[r2SCAN+rVV10] NaAlSiTe4 (I222) (remark: without LO-TO splitting): highest optical phonon frequency at Γ = 381 cm⁻¹
[r2SCAN+rVV10] PbGeBr₂Cl₂ (No. 6) (remark: without LO-TO splitting): highest optical phonon frequency at Γ = 252 cm⁻¹
[r²SCAN] Na₂Ti₅O₁₁ (No. 12) (remark: without LO-TO splitting): highest optical phonon frequency at Γ = 977 cm⁻¹
[r2SCAN+rVV10] BeAlF5 (P321) (remark: without LO-TO splitting): highest optical phonon frequency at Γ = 905 cm⁻¹
[GGA-PBEsol] lanthanum oxybromide (No. 129) (remark: without LO-TO splitting): highest optical phonon frequency at Γ = 444 cm⁻¹
[r2SCAN+rVV10] KBi(IO3)4 (Cc) (remark: without LO-TO splitting): highest optical phonon frequency at Γ = 812 cm⁻¹
[r2SCAN+rVV10] CsAu₃Se₂ (No. 164) (remark: without LO-TO splitting): highest optical phonon frequency at Γ = 243 cm⁻¹
[HSE] lithium triniobate (No. 189) (remark: without LO-TO splitting): highest optical phonon frequency at Γ = 849 cm⁻¹
[r²SCAN] Ba₂HfTiO₆ (No. 225) (remark: without LO-TO splitting): highest optical phonon frequency at Γ = 786 cm⁻¹
[r2SCAN+rVV10] Ba₂GeBr₆ (No. 157) (remark: without LO-TO splitting): highest optical phonon frequency at Γ = 209 cm⁻¹
[r²SCAN] Ba3In2N4 (Pnna) (remark: without LO-TO splitting): highest optical phonon frequency at Γ = 540 cm⁻¹
[r²SCAN] matlockite-type bismuth oxyiodide (remark: without LO-TO splitting): highest optical phonon frequency at Γ = 450 cm⁻¹
[r²SCAN] BiScO2S (P3m1) (remark: without LO-TO splitting): highest optical phonon frequency at Γ = 476 cm⁻¹
[HSE] NaMoO3F (C2/m) (remark: without LO-TO splitting): highest optical phonon frequency at Γ = 1049 cm⁻¹
[r²SCAN] RbInO₂ (No. 166) (remark: without LO-TO splitting): highest optical phonon frequency at Γ = 479 cm⁻¹
[GGA-PBEsol] ThZnPN (No. 166) (remark: without LO-TO splitting): highest optical phonon frequency at Γ = 509 cm⁻¹
[r²SCAN] LiMgF₃ (No. 33) (remark: without LO-TO splitting): highest optical phonon frequency at Γ = 527 cm⁻¹
[r2SCAN+rVV10] Rb₂PbF₄ (No. 139) (remark: without LO-TO splitting): highest optical phonon frequency at Γ = 340 cm⁻¹
[r2SCAN+rVV10] Hg3Te2Br2 (I213) (remark: without LO-TO splitting): highest optical phonon frequency at Γ = 181 cm⁻¹
[r²SCAN] LuCuS₂ (No. 156) (remark: without LO-TO splitting): highest optical phonon frequency at Γ = 347 cm⁻¹
[r²SCAN] K₂GeO₂S (No. 12) (remark: without LO-TO splitting): highest optical phonon frequency at Γ = 783 cm⁻¹
[r2SCAN+rVV10] wurtz-kesterite copper zinc silicon sulfide (remark: without LO-TO splitting): highest optical phonon frequency at Γ = 516 cm⁻¹
[r²SCAN] cadmium silicon phosphide (No. 33) (remark: without LO-TO splitting): highest optical phonon frequency at Γ = 491 cm⁻¹
[r²SCAN] AgI (R3m) (remark: without LO-TO splitting): highest optical phonon frequency at Γ = 115 cm⁻¹; vs observed: AgI (P63mc): highest zone-centre phonon = 112 cm⁻¹ (nanostructure, Raman scattering)
[r²SCAN] Li₂MgF₄ (No. 12) (remark: without LO-TO splitting): highest optical phonon frequency at Γ = 605 cm⁻¹
[r2SCAN+rVV10] LiBeSnF₇ (No. 14) (remark: without LO-TO splitting): highest optical phonon frequency at Γ = 1017 cm⁻¹
[r²SCAN] Pb₂ZnF₆ (No. 139) (remark: without LO-TO splitting): highest optical phonon frequency at Γ = 493 cm⁻¹
[r²SCAN] KLi3(NO3)4 (R32) (remark: without LO-TO splitting): highest optical phonon frequency at Γ = 1443 cm⁻¹
[GGA-PBEsol] BaLaAgCl6 (P-6) (remark: without LO-TO splitting): highest optical phonon frequency at Γ = 231 cm⁻¹
[r²SCAN] Sr₃CaHfO₆ (No. 167) (remark: without LO-TO splitting): highest optical phonon frequency at Γ = 653 cm⁻¹
[r2SCAN+D4] Ti₂O₃(C₂O₄) (No. 2) (remark: without LO-TO splitting): highest optical phonon frequency at Γ = 1594 cm⁻¹
[HSE] K2O2 (Cmce) (remark: without LO-TO splitting): highest optical phonon frequency at Γ = 894 cm⁻¹; vs observed: highest zone-centre phonon = 762 cm⁻¹ (powder, Raman)